Calculated properties

GaAl3As4 (space group P-3m1)
functional: SevenNet-l3i5 (machine-learned potential)
volume: 19.0 Å³ per atom

famatinite (Cu<sub>3</sub>SbS<sub>4</sub>), +2.4% biaxial (100) strain at constant perpendicular cell length
functional: PET-MAD-S 1.6 (machine-learned potential)
remark: without LO-TO splitting
highest zone-center phonon: 294 cm⁻¹
lab value: Cu3SbS4 (I-42m): highest zone-centre phonon 340 cm⁻¹ (nanostructure, micro-Raman)

Zr<sub>2</sub>VRe (space group R-3m, no. 166)
functional: optB86b-vdW
magnetic moment: 0.00 μB per atom

Mg<sub>5</sub>HgO<sub>6</sub> (space group C2/m, no. 12)
functional: r2SCAN
formation energy: -2.43 eV per atom

HfPt<sub>2</sub> (space group Fmmm, no. 69)
functional: HSE06
volume: 17.2 Å³ per atom

MgZrPd2 (space group Fm-3m)
functional: HSE06
lowest optical phonon at the zone centre (negative if imaginary): 84.49 cm⁻¹

Ni3C (space group R-3c), +2% uniaxial strain along [11-20]
functional: LDA
density of states within about 0.2 eV of the Fermi level: 0.644 states/eV per atom

CaBiAsO<sub>6</sub> (space group P312, no. 149), (11-20) in-plane biaxial strain of -0.5%
functional: r2SCAN
energy relative to the unstrained cell: 0.352 meV/atom
mean in-plane stress, positive in tension: -0.863 GPa

Ta2Si (space group P-3m1)
functional: LDA
volume: 16.8 Å³ per atom

α-AgGaO<sub>2</sub> (space group R-3m, no. 166), at a pressure of 2.5 GPa
functional: M06-SX
calculated band gap: 2.49 eV
lab value: AgGaO2 (α, delafossite, R-3m) at ambient pressure: band gap 2.38 eV

Ta2WSi6 (space group C222)
functional: vdW-DF2
density of states within about 0.2 eV of the Fermi level: 0.270 states/eV per atom

WC-type ZrTe
functional: r2SCAN
remark: without LO-TO splitting
highest zone-center phonon: 203 cm⁻¹